rhombohedral bismuth ferrite in R3c, No. 161; HSE; calculated widest DOS gap near the Fermi level EF 3.450 eV; calculated occupied-unoccupied gap 3.450 eV; largest local spin magnetic moment μ_spin 4.132 μB [observed: ordered moment 3.9 μB (for Fe, give or take 0.2, including the spin that spreads onto neighbouring oxygen, at 5 K, by inelastic neutron scattering, on a single crystal)]